{"formula": "Mg₂InSn₃", "sg": "#123", "xc": "r2SCAN meta-GGA", "K_0 [GPa]": 46}
{"formula": "CaHfPd₂", "sg": "#123", "xc": "r2SCAN meta-GGA", "interband ε_2 at 3 eV": 6.4, "interband ε_2 at 5 eV": 11}
{"formula": "C₁₀H₂₂N₄S₂", "sg": "#14", "xc": "r2SCAN+rVV10", "S 3p orbital occupancy per atom": 4.4, "band center ε_3p − E_VBM of occupied S states [eV]": -1.61}
{"formula": "Cs₂Pb₂S₃", "sg": "#14", "xc": "r2SCAN + SOC", "spin-orbit-induced spin splitting in the valence band [meV]": 0.00, "valence-band spin-splitting coefficient α [eV Å]": 0.00, "CB spin splitting [meV]": 0.00, "conduction-band spin-splitting coefficient α [eV Å]": 0.00}
{"formula": "K₂PdBi₂", "sg": "#63", "xc": "r2SCAN+rVV10", "electron effective mass m_e* along the a direction [m_0]": 0.048, "electron effective mass along c [m_0]": 0.77, "electron effective mass along b [m_0]": 3.5}
{"formula": "Pu2Se3", "sg": "Pnma", "xc": "HSE06 hybrid DFT", "theoretical minimum direct energy gap [eV]": 0.45}
{"formula": "Mg2NiRh", "sg": "P4/mmm", "xc": "r2SCAN meta-GGA", "ΔE_f [eV/atom]": -0.30}
{"formula": "LaRh₂Sn", "sg": "#166", "xc": "r2SCAN meta-GGA", "spectral reflectance R(λ) at 450 nm [%]": 53, "spectral reflectance R(λ) at 550 nm [%]": 55, "spectral reflectance R(λ) at 633 nm [%]": 54, "spectral reflectance R(λ) at 650 nm [%]": 53}
{"formula": "BaCu₂S₂", "sg": "#141", "xc": "r2SCAN meta-GGA", "K_0 [GPa]": 42}
{"formula": "CsEuPSe₄", "sg": "#11", "xc": "HSE06 hybrid DFT", "theoretical band gap [eV]": 1.48}
{"formula": "hcp Hf", "sg": "P63/mmc", "xc": "r2SCAN meta-GGA", "modulus of rigidity (G) [GPa]": 62.0, "modulus of elasticity [GPa]": 157, "Poisson's coefficient ν": 0.26, "ρ_calc [g/cm^3]": 13.3, "bulk modulus (K) [GPa]": 111, "A^U": 0.02, "lab value": "shear modulus = 56 GPa (hcp, polycrystal, 298 K), Young's modulus = 137 GPa (polycrystal, 298 K), Poisson's ratio = 0.281 (single crystal, Hill average of measured single-crystal constants), density = 13.09 g/cm³ (at STP), bulk modulus = 109 GPa"}
{"formula": "Ba₂AuZrS₅", "sg": "#36", "xc": "r2SCAN+rVV10", "Ba 5p orbital occupancy per atom": 6.0, "DOS-weighted average of E − E_F over occupied Ba 5p states [eV]": -12.39, "Au 5d orbital occupancy per atom": 9.4, "DOS-weighted average of E − E_F over occupied Au 5d states [eV]": -3.84, "Zr 4d orbital occupancy per atom": 2.6, "S 3p orbital occupancy per atom": 5.0}
{"formula": "Ca2RhZn3", "sg": "R-3m", "xc": "r2SCAN meta-GGA", "theoretical band gap [eV]": 0.00}
{"formula": "C₇H₁₄BrNO", "sg": "#2", "xc": "r2SCAN+rVV10", "closest H–N contact distance [Å]": 1.06, "closest C–H contact distance [Å]": 1.08, "closest C–O contact distance [Å]": 1.42, "closest H–Br contact distance [Å]": 2.15}
{"formula": "Fe₅Pt₃", "sg": "#65", "xc": "r2SCAN meta-GGA", "Fe 3d partial density of states at the Fermi level per eV per Fe atom": 0.58, "Pt 5d partial density of states at the Fermi level per eV per Pt atom": 0.22}
{"formula": "Ag₃UBr₂F₆", "sg": "#12", "xc": "r2SCAN+U", "closest U–F contact distance [Å]": 2.08, "closest Ag–Br contact distance [Å]": 2.57, "closest Ag–F contact distance [Å]": 2.60}
{"formula": "Na₂SrCeO₄", "sg": "#10", "xc": "r2SCAN shifted to the HSE06 gap", "589 nm refractive index along an indicatrix axis inclined at 42° to a": 1.78, "refractive index along the b axis at 589 nm": 1.89, "589 nm refractive index for polarization 21° off the c-axis": 1.97}
{"formula": "Sr₂Mg₄Au₃Zn", "sg": "#115", "xc": "r2SCAN meta-GGA", "average net Bader charge per Sr atom [e]": 1.40, "average net Bader charge per Mg atom [e]": 1.43, "average net Bader charge per Au atom [e]": -2.43, "average net Bader charge per Zn atom [e]": -1.22}
{"formula": "Ag₃PtF₇", "sg": "#8", "xc": "r2SCAN + SOC", "spin-orbit-induced spin splitting in the valence band [meV]": 31, "CB spin splitting [meV]": 0.00}
{"formula": "BaAg₆P₂", "sg": "#123", "xc": "r2SCAN meta-GGA", "L*": 72, "CIE a*": -2, "CIE b*": 0.00, "CIELAB chroma": 2}
{"formula": "IrCuZn", "sg": "#12", "xc": "r2SCAN meta-GGA", "K_0 [GPa]": 195}
{"formula": "Y₂Pd₃CuGe₄", "sg": "#115", "xc": "r2SCAN meta-GGA", "K_0 [GPa]": 121}
{"formula": "RbAgFeBr₅", "sg": "#15", "xc": "HSE06 hybrid DFT", "theoretical band gap [eV]": 1.79}
{"formula": "YMg4Pt2", "sg": "P42/mnm", "xc": "r2SCAN meta-GGA", "L*": 84, "CIE a*": -6, "CIE b*": 4, "CIELAB chroma": 7}